According to DFT (LDA), ZrSnS₄ (#12) has a volume of 21.4 Å3/atom.
According to PET-OMAD-S (machine-learned potential), dicopper tin trisulfide (Cu₂SnS₃) (#9) has a volume of 19.5 Å3/atom. In the lab, Cu2SnS3 (Cc) shows a volume of 20.11 Å³/atom (diffraction).
According to DFT-PBE, the (11-20) surface of PtSeTe (P3m1) (3.9 Å film) has an IP of 4.67 eV.
At the PBEsol+D3(BJ) level, an ultrathin sheet of 4H-stannic sulfide (1 layer) shows an electron affinity (EA) of 5.31 eV. In experiments on SnS2 (P-3m1), the electron affinity is 4.16 eV (single crystal, 300 K, slight surface contamination, possible band bending, XPS and IPES).
According to PBEsol+D3(BJ), a sheet of GeSSe (P3m1) (2 layers) (remark: doubtful) has a work function of 5.99 eV.
According to DFT-PBE, the (112̄0) CaCuP surface (#194) (6.1 Å film) has an IP of 4.13 eV.
At the DFT-PBEsol level, the (010) surface plane of scotlandite (lead sulphite) (10.6 Å film) shows an electron affinity (EA) of 3.05 eV.
At the DFT-PBEsol level, a (001) film of KCl (about 12 Å thick) shows an electron affinity (EA) of 1.21 eV.
At the DFT-PBE level, cubic gallium monophosphide shows a length of lattice vector a of 5.510 Å. Experiment gives it a = 5.45 Å (zincblende, 300 K).
At the DFT-r2SCAN level, a (111) film of CeSn3 (about 8 Å thick) shows an electronic density of states near the Fermi level (within about 0.2 eV) of 1.710 states/eV per atom.
According to HSE06@PBE, the (010) surface of SnSiO4 (Cmmm) (9.8 Å film) has an electron affinity (EA) of 5.44 eV.
At the PET-OMat-S (machine-learned potential) level, the point defect V_N[0] in HfZrCN (#123) (32-atom cell, from the pure elements) shows a defect formation enthalpy ΔHf of 3.65 eV.